Calculated properties

With rev-vdW-DF2, we obtain for a sheet of BP (P63/mmc) (1 layer) an ionization potential of 5.2 eV.

With DFT (r2SCAN), we obtain for the (100) surface of rutile TiO2 (P42/mnm) (11.5 Å film) an ionization potential of 8.0 eV. Experiment gives TiO2 (P42/mnm) an ionisation energy of 8 eV ((110) face).

Calculations on the (11-20) surface of SnGe2Se3 (P3m1) (4.0 Å film) with hybrid DFT (HSE06) yield an ionization potential of 5.2 eV.

Calculations on the (11-20) AlBN2 surface (No. 156) (8.6 Å thick layer) with PW91 yield an ionization potential of 5.2 eV.

With PBEsol+D3(BJ), we obtain for the (11-20) GaAlPSb surface (No. 156) (12.3 Å thick layer) an ionization potential of 4.8 eV.

Calculations on the (11-20) Ga2AlP2As surface (No. 156) (7.8 Å thick layer) with PW91 yield an ionization potential of 5.2 eV.

With SCAN, we obtain for a two-dimensional (2D) nanosheet of Hf2SnS3Se3 an ionization potential of 6.2 eV.

Calculations on a (100)-cut slab of RbC2N3 (roughly 9 Å in thickness, outermost N sites occupied by P) with DFT-LDA yield an ionization potential of 5.3 eV.

With HSE06@PBE, we obtain for the (10-10) calcium nitride hydride surface (No. 164) (12.0 Å thick layer) an ionization potential of 2.8 eV.

Calculations on a two-dimensional (2D) nanosheet of Zr3TiSe8 (No. 25) (1 layer thick) with vdW-DF-C09 (remark: doubtful) yield an ionization potential of 5.9 eV.

Calculations on a two-dimensional (2D) nanosheet of 1T-PtSSe (1 layer thick) with DFT-LDA (remark: doubtful) yield an ionization potential of 6.5 eV.

With DFT-LDA, we obtain for the (10-10) wurtzite gallium(III) nitride surface (8.3 Å thick layer) an ionization potential of 6.0 eV. In experiments on GaN (P63mc), the ionisation energy is 7.5 eV (p-type; sum of electron affinity and band gap).

With DFT (PBEsol), we obtain for the (11-20) Ga2In3As5 surface (No. 160) (8.4 Å thick layer) an ionization potential of 5.0 eV.

With DFT (PBEsol), we obtain for the (11-20) MgCd3Se2Te2 surface (No. 156) (9.0 Å thick layer) an ionization potential of 5.6 eV.

With PBE+D3(BJ), we obtain for the (110) CdZnTe2 surface (No. 122) (11.1 Å thick layer) an ionization potential of 5.2 eV.

Calculations on the (001) surface of LuAgSe2 (P212121) (20.1 Å film) with HSE06@PBE yield an ionization potential of 6.4 eV.

With DFT (PBE), we obtain for the (100) t-zirconium oxide surface (5.4 Å thick layer) an ionization potential of 4.9 eV.

With DFT (PBEsol), we obtain for the (010) In6As5Sb surface (No. 8) (19.6 Å thick layer) an ionization potential of 4.7 eV.

With DFT (PBE), we obtain for the (11-20) surface of SnGeSeTe (R3m) (4.2 Å film) an ionization potential of 4.9 eV.

With PW91, we obtain for the (010) Ga2Al3As2Sb3 surface (No. 8) (8.5 Å thick layer) an ionization potential of 4.8 eV.

With hybrid DFT (HSE06), we obtain for a sheet of GeSb2Se2Te2 (R3m) (1 layer) (remark: doubtful) an ionization potential of 4.6 eV.

With DFT (PBE), we obtain for the (11-20) Mg2CdZnO4 surface (No. 156) (8.4 Å thick layer) an ionization potential of 5.7 eV.

With HSE06@PBE, we obtain for a two-dimensional (2D) nanosheet of HfZrS2Se2 (No. 8) (2-layer-thick film) (remark: doubtful) an ionization potential of 6.1 eV.

With HSE03, we obtain for a two-dimensional (2D) nanosheet of Mg2Zn2Br7Cl an ionization potential of 7.9 eV.

Calculations on the (101) surface of Bi2O2Se (I4/mmm) (11.1 Å film) with HSE06@PBE yield an ionization potential of 5.1 eV. Measurements on Bi2O2Se (I4/mmm) find an ionisation energy of 5.1 eV (n-type, valence band level).

With PBE0@PBE, we obtain for the (110) rock-salt lead(II) telluride surface (11.6 Å thick layer) an ionization potential of 5.2 eV. Experimentally, PbTe (Fm-3m) has an ionisation energy of 5 eV (photoemission threshold).

With DFT (r2SCAN), we obtain for the (100) surface of MgCd4Se2Te3 (I-4m2) (4.5 Å film) an ionization potential of 5.6 eV.

With PBE+D3(BJ), we obtain for a two-dimensional (2D) nanosheet of Sn2GeSe6 (No. 12) (3-layer-thick film) an ionization potential of 5.8 eV.

Calculations on the (010) Mg2CdO3 surface (No. 71) (9.0 Å thick layer) with DFT (PBE) yield an ionization potential of 5.0 eV.

Calculations on the (11-20) surface of Al2GaNP2 (P3m1) (5.5 Å film) with DFT (PBEsol) yield an ionization potential of 5.4 eV.

With rSCAN, we obtain for the (010) surface of Pb5S4Se (C2/m) (8.6 Å film) an ionization potential of 4.9 eV.

Calculations on the (010) In2Al3PAs4 surface (No. 44) (4.1 Å thick layer) with DFT (PBE) yield an ionization potential of 5.1 eV.